Computed values

InGaP2 [P3m1] was studied in LDA (remark: without LO-TO splitting), where its highest-frequency Γ mode without LO–TO splitting equals 365 cm^-1. Experiment gives InGaP2 (alloy, F-43m) a highest zone-centre phonon of 372 cm⁻¹ (infrared transmission).

Within PBEsol, Hf2Ti2CN3 [Cm] is found to have a DOS within ~0.2 eV of EF of 0.356 states/eV per atom.

Within MACE-MPA-0 (machine-learned potential), MgGa2Sb2 [R-3m] is found to have a Voigt–Reuss–Hill shear modulus of 15.22 GPa, a VRH Young's modulus of 40.56 GPa, a C11 of 66.66 GPa, a C12 of 26.87 GPa, a C13 of 29.01 GPa and a C33 of 61.01 GPa.

Hg5S3SeTe [Imm2] was studied in PET-OMat-S+D3(BJ) (machine-learned potential), where its average volume per atom equals 28.4 Å^3/atom.